DFT results

Compound  Space group  Case  Theory  Remark  Result  measured
HS–Si–O–Si(NH)–OH surface dimer under +0.5% strain  -  -  PBE  -  E_strain + E_steric 0.61 eV per dimer; IE 4.86 eV  -
Ca2AlF7  C2/m  -  r2SCAN+rVV10  -  calculated VBM–CBM gap 7.45 eV  -
KNaMg2H6  Fm-3m  -  HSE06  -  calculated smallest direct gap 4.24 eV  -
InPS4  C2/m  (11-1) surface  r2SCAN+rVV10  -  surface energy γ 0.27 J m⁻²  -
BiIO6  R3  -  r2SCAN+rVV10  -  density ρ 6.14 g/cm^3; decomposition energy (negative if stable) 277 meV atom⁻¹; cohesive energy (E_coh) 3.02 eV atom⁻¹  -
Na2IrB  P-3m1  -  r2SCAN  -  enthalpy of formation 0.26 eV atom⁻¹  -
CuKrI  P4/nmm  -  r2SCAN+D4  without LO-TO splitting  highest Γ-point phonon frequency 160 1/cm  -
CH3–Si6–Br at +2% strain and an electron doping level of 2.5×10¹³ cm⁻²  -  -  VASP (PBE, rigid bands)  -  Stark contribution to the band-gap shift -172 meV; applied gate voltage 3.60 V; t_CET 1.84 nm  -
CaSeO4·2H2O  C2/c  -  r2SCAN+rVV10  -  magnetization M 0.00 Bohr magnetons per atom  -
RbPb2F5  I4/mcm  -  HSE06  -  calculated smallest direct gap 5.26 eV  -
LuOF  F-43m  -  HSE06  -  volume 12.4 Å³ per atom  -
Cu3Au-type PaIr3  -  -  PBE  -  enthalpy of formation -0.84 eV atom⁻¹  -
Al on 1-plane AlP on GaP(110)  -  -  Ours   (PBE)  -  electron injection barrier 1.77 eV; work of separation per unit area 1.81 J m⁻²; index of interface behaviour S 0.11  -
BaPt2As2  P4/nmm  (201) surface  r2SCAN  -  surface energy γ 0.61 J m⁻²  -
AuSbTe  C2/c  -  HSE06  -  calculated smallest direct gap 0.70 eV  -
C15 NaPt2  Fd-3m  -  r2SCAN  -  density ρ 12.98 g/cm^3; decomposition energy (negative if stable) -195 meV atom⁻¹; cohesive energy (E_coh) 4.58 eV atom⁻¹; DOS at EF 0.35 per eV per atom  -
AlOBr  Pmmn  -  HSE06+D3  -  calculated VBM–CBM gap 5.68 eV  -
TiSi2N4  P63/mmc  no spin  r2SCAN+rVV10  -  enthalpy of formation -1.31 eV atom⁻¹  -
BaIr2Sn2  I4/mmm  (0 0 1) slab  r2SCAN  -  work function Φ 1.77 eV  -
O in Al48N48 at −1% strain  -  -  HSE (32% exact exchange)  -  energy relative to the unstrained binaries 14 meV per cation  -
Ba2PtAg  Amm2  -  r2SCAN  -  density ρ 7.41 g/cm^3; decomposition energy (negative if stable) 39 meV atom⁻¹; cohesive energy (E_coh) 3.72 eV atom⁻¹; DOS at EF 0.59 per eV per atom  -
α-Sr2V2O7  P-1  -  PBE0  -  calculated VBM–CBM gap 5.87 eV  band gap 2.97 eV (powder, UV-visible absorption edge)
LuSeF  Cmcm  (0 2 1) slab  r2SCAN+rVV10  -  surface energy γ 0.66 J m⁻²  -
RbAl(SO4)2  P-3m1  -  r2SCAN  -  calculated VBM–CBM gap 6.49 eV  -